DFT results

MnCo (P-6m2), (11-20) surface, 7.3 Å film by GGA-PBEsol (remark: doubtful) => workfunction 4.54 eV
SnSi3 (Cmcm) by GGA-PBE => crystallographic density Dx 3.539 g/cm³, ⟨dNN⟩ 2.451 Å, lattice parameter a 8.223 Å, length of lattice vector b 11.65 Å, c-axis lattice parameter 3.976 Å, average distance d_avg from Sn to the 4 nearest atoms 2.631 Å
HfTiS2Se2, P substituting for S in a sheet, 1 in 12 by AM05 => workfunction 5.90 eV
(100)-oriented S₂SeZn₃ surface (Imm2, #44), 5.8 Å thick film by PBE+D4 => theoretical lowest direct band-gap energy E_dir 2.356 eV
(112̄0)-oriented delafossite copper indium oxide surface (R3̄m, #166), 9.9 Å thick film by r2SCANh => theoretical bandgap 1.22 eV
CaB6 (Pm-3m), (110) surface, 14.7 Å film by GGA-PBE => workfunction 5.08 eV; vs lab value: CaB6 (Pm-3m): work function 2.86 eV (thermionic emission)
L12 Fe₃Ge by WC => average DOS within approximately ±0.2 eV of the Fermi level 0.753 states/eV per atom, mean Fermi speed 2.478 10⁵ m/s, spin polarization P close to the Fermi level -59.06 %, largest single-site spin moment (m_max) 2.170 Bohr magnetons; vs lab value: ordered moment 2.2 μB (for Fe, magnetization and Mossbauer spectroscopy)
ordered Hf₀.₅Ti₀.₅Si (Pmc2₁, #26) by GGA-PBE => mean atomic volume 16.2 Å³/atom